First-principles data

Compound	Symmetry	System	Method	Remark	Result	experiment
GaSe	-	two-dimensional structure, biaxial strain ε∥ = -1%	DFT (LDA)	-	strain energy per atom 1.918 meV/atom; average in-plane stress (tensile positive) -1.047 N/m	-
Ga₃InSb₄	P3m1, trigonal	biaxially strained by -1.5% in the (0001) plane	PBEsol+D3(BJ)	-	V/N 28.3 Å3/atom	-
NbZr₂CN₂	Immm, orthorhombic	-	WC	doubtful: it includes the strain energy of another functional's geometry	formation energy -1.59 eV/atom	-
BaSrZr2O6	Cmmm	-	DFT-PBE	-	V/N 14.7 Å3/atom	-
NiP	P6₃/mmc, hexagonal	fixed NiAs cell	DFT-PBE	without LO-TO splitting	highest Γ-point phonon frequency 259 cm^-1	-
Sc₂Ge₂S₅	P3̄m1, trigonal	-	hybrid DFT (HSE06)	-	calculated E_gap 1.38 eV	-
Al₂PtCo	P4/mmm, tetragonal	-	PET-OMat-S (machine-learned potential)	-	lowest Γ-point phonon frequency excluding acoustic modes (imaginary reported as negative) 120.5 cm^-1	-
WHfO₅	Pm, monoclinic	biaxially strained by -2% in the (001) plane	PET-OMAD-S (machine-learned potential)	-	V/N 13.2 Å3/atom	-
Ta2NbPO10	Pm	-	PET-OMAD-S (machine-learned potential)	without LO-TO splitting	highest Γ-point phonon frequency 1242 cm^-1	-
RhPtCoFe	Pmmm, orthorhombic	-	SevenNet-0 (machine-learned potential)	-	formation energy -0.12 eV/atom	-
MnP-type PdSi	Pnma	+0.8% biaxial strain in the (010) plane	DFT-PBE	-	electronic density of states near the Fermi level (within about 0.2 eV) 0.275 states/eV per atom	-
BaCaZr2O6	P4/mmm	-	LAK	-	formation energy -3.56 eV/atom	-
alpha-SnSe	Pnma	+2.4% shear strain between [001] and [100]	GW (G0W0@PBE)	-	calculated smallest direct gap 1.135 eV	unstrained SnSe (orthorhombic layered Pmcn, Pnma): smallest direct gap = 1.05 eV (300 K, polarised white-light reflection/transmission)
Ge₃Sn	P4̄m2, tetragonal	uniaxial [110] strain of -2.4%	DFT-PBE	-	unit-cell edge length a 4.196 Å; c-axis lattice parameter 6.053 Å; theoretical density 5.247 g/cm3; mean nearest-neighbour (NN) spacing 2.558 Å; shortest Ge–X distance (X in the first shell) 2.528 Å; longest Ge–neighbour distance in the first coordination sphere 2.648 Å	-
PbTaTe3	P63/mmc	at 1 GPa	DFT-PBEsol	-	electronic density of states near the Fermi level (within about 0.2 eV) 0.572 states/eV per atom	-
HfSnO4	P2/c	on the lattice of HfTiO4	DFT (r2SCAN)	-	calculated E_gap 4.44 eV	-
MnCsPO₄	Pnma, orthorhombic	-	PBE+U	-	largest local magnetic moment (spin contribution) 4.590 μB	-
rock-salt ScAs	Fm-3m	+2% biaxial strain in the (001) plane	PET-OMat-S (machine-learned potential)	-	strain energy per atom 9.976 meV/atom; average in-plane stress (tensile positive) 3.670 GPa	-
CrNiB8	C2/m	-	PET-OMat-S (machine-learned potential)	-	Hill shear modulus 154.8 GPa; modulus of elasticity (Hill average) 382.0 GPa; polycrystalline Poisson's ratio ν (Hill average) 0.234; vL (polycrystal) 10.14 km/s; S-wave velocity of the polycrystalline material 5.972 km/s; θD from the mean sound velocity 1005 K	-
InNaB₂C₂	P3̄m1, trigonal	external pressure of 1.5 GPa	DFT-PBEsol	-	unit-cell edge length a 2.814 Å; c-axis lattice parameter 9.351 Å; theoretical density 4.750 g/cm3; mean nearest-neighbour (NN) spacing 1.990 Å; shortest C–X distance (X in the first shell) 1.625 Å; longest C–neighbour distance in the first coordination sphere 1.625 Å	-
MoS₂	-	two-dimensional structure, biaxial strain ε∥ = +1.2%	HSE06@PBE	-	ionization potential 6.09 eV	-
LiSrHfBiO6	F-43m	-	DFT-PBEsol	-	calculated smallest direct gap 1.693 eV	-
CaH₂O₂	-	two-dimensional structure, biaxial strain ε∥ = +1.5%	DFT-PBE	-	strain energy per atom 1.528 meV/atom; average in-plane stress (tensile positive) 0.893 N/m	-
SnGe	P3m1, trigonal	-	PET-OMAD-S (machine-learned potential)	-	formation energy 0.07 eV/atom	-